Simulation summary

compound & space group & system & method & remark & result & experimental value \\
\hline
cubic PdGaSn & F-43m & using the PdAlSn cell parameters & PBEsol & without LO-TO splitting & ω_max(Γ) 174 cm^-1 & - \\
tetragonal Pd2Ni4ZnCd5 & I4/mmm & - & r2SCAN & - & density of states within about 0.4 eV of the Fermi energy 0.396 states/eV per atom & - \\
tetragonal VPd2Ag & P4/mmm & - & BLYP & - & E_f -0.18 eV/atom & - \\
trigonal HfSSe & P3m1 & - & rev-vdW-DF2 & - & cell volume per atom 23.2 Å^3/atom & - \\
monoclinic SrCaAu2Ag2 & C2/m & - & PBEsol & - & density of states within about 0.4 eV of the Fermi energy 0.345 states/eV per atom; highest zone-center phonon frequency of the computed cell 193.3 cm^-1 & - \\
cubic ZrAgCu4 & F-43m & - & HSE06 & - & density of states within about 0.2 eV of the Fermi energy 0.414 states/eV per atom & - \\
cubic Be4Se3O & P-43m & uniaxial strain ε = -1% along [110] & SOGGA11-X & - & calculated minimum vertical band gap 4.441 eV & - \\
CsCl-type CsI & Pm-3m & at 1 GPa & PBEsol & - & bulk modulus B0 18 GPa & CsI (Pm-3m) at ambient pressure: bulk modulus = 12.4 GPa (298 K, adiabatic) \\
tetragonal KRb3Sr4As4 & I4mm & - & PBEsol & - & bulk modulus B0 19 GPa & - \\
rhombohedral SrRuCdH6 & R3m & - & WC & - & E_f -0.34 eV/atom & - \\
δ′-NbN & P63/mmc & -0.5% biaxial strain in the (11-20) plane & mBEEF & - & density of states within about 0.2 eV of the Fermi energy 0.189 states/eV per atom; mean Fermi speed 4.684 10⁵ m/s; strain energy per atom 1.620 meV/atom; mean in-plane stress σ∥ (positive = tensile) -3.585 GPa & - \\
tetragonal LuPO4 & P4/nbm & - & mBEEF & - & cell volume per atom 10.4 Å^3/atom & LuPO4 (I41/amd): volume = 11.44 Å³/atom (298 K, diffraction) \\
monoclinic SnPbGe3Si3 & Pm & -1.6% (001) biaxial strain & WC & - & strain energy per atom 5.865 meV/atom; mean in-plane stress σ∥ (positive = tensile) -2.345 GPa & - \\
monoclinic Pb4Se2STe & Cm & uniaxial strain ε = +2% along [001] & PBEsol & - & cell volume per atom 29.1 Å^3/atom & - \\
tetragonal BeS & P4_2/mnm & biaxially strained by +4.5% in the (001) plane, cell otherwise fixed & HSE06 & - & calculated minimum vertical band gap 5.230 eV & - \\
tetragonal Zn2Be3Te5 & I-4m2 & - & B3PW91 & - & calculated electronic band gap 3.12 eV & - \\
ScGaO3 & Pcca & - & r2SCAN & - & cell volume per atom 11.6 Å^3/atom & - \\
rhombohedral GePTe3 & R-3 & -3% (0001) biaxial strain & PET-OMAD-S+D3(BJ) (machine-learned potential) & - & lowest q = 0 optical phonon frequency ν_opt (minus sign if imaginary) 24.49 cm^-1 & - \\
rock-salt SrO & - & +1.6% (001) biaxial strain & LDA & without LO-TO splitting & ω_max(Γ) 244 cm^-1 & unstrained SrO (Fm-3m): highest zone-centre phonon = 224 cm⁻¹ \\
monoclinic CuPb2As3 & Cc & +1.5% (010) biaxial strain & r2SCAN & - & density of states within about 0.4 eV of the Fermi energy 0.233 states/eV per atom; strain energy per atom 3.826 meV/atom; mean in-plane stress σ∥ (positive = tensile) 1.400 GPa & - \\
monoclinic AuGeTe4 & C2/m & +2.4% (010) biaxial strain & HSE06 & doubtful & strain energy per atom 4.614 meV/atom & - \\
trigonal Sr3As2 & P-3m1 & - & PBEsol & - & ΘD (elastic) 211.1 K & - \\
9R-BaRuO3 & - & uniaxial strain ε = -1.2% along [11-20] & r2SCAN & doubtful: the average over energy may be far from the value at the Fermi level itself, and can even change the other way & density of states within about 0.4 eV of the Fermi energy 0.585 states/eV per atom & - \\
SrBi2O6 & P-31m & - & HSE06 & - & length of lattice vector a 5.541 angstrom; c-axis lattice parameter 5.392 angstrom; ρ 6.967 g/cm^3; average distance from each atom to its closest neighbor 2.148 angstrom; d_min(Sr–first shell) 2.573 angstrom; longest Sr–X distance (X = first-shell neighbor) 2.573 angstrom & a = 5.541, c = 5.34 Å (diffraction) \\